Computed values

| Compound | Symmetry | Case | Functional | Remark | net spin moment [Bohr magnetons per atom] | measured |
|---|---|---|---|---|---|---|
| Co2Al | P63/mmc | on the lattice of Pd2Al | GGA-PBEsol | - | 0.90 | - |
| trigonal manganese disulfide | P3̄m1 | (0001)-plane biaxial strain: +1.2% | MVS | - | 1.00 | - |
| tetragonal Ni₂GdP₂ | I4/mmm | -0.8% [100] uniaxial strain | EV93 | - | 1.39 | - |
| L10 FeNi | P4/mmm | strained +2.25% in shear between [100] and [001] | OFR2 | - | 1.63 | unstrained Fe0.5Ni0.5 (alloy, Fm-3m): saturation moment per atom 1.56 μB (single crystal, 300 K, disordered, volume magnetization) |
| monoclinic C₁₂H₂₄MnN₆O₂S₄ | P2₁/c | at 4 GPa | PBEsol+SOC | - | 0.10 | - |
| hexagonal Ni₅Ir | P6̄2m | - | HSE | - | 0.79 | - |
| PuSi | Pnma | - | r²SCAN | - | 2.96 | saturation moment per atom 0.165 μB (saturation magnetisation) |
| tetragonal InMn₂Ti | P4/mmm | - | rSCAN | doubtful | 0.89 | - |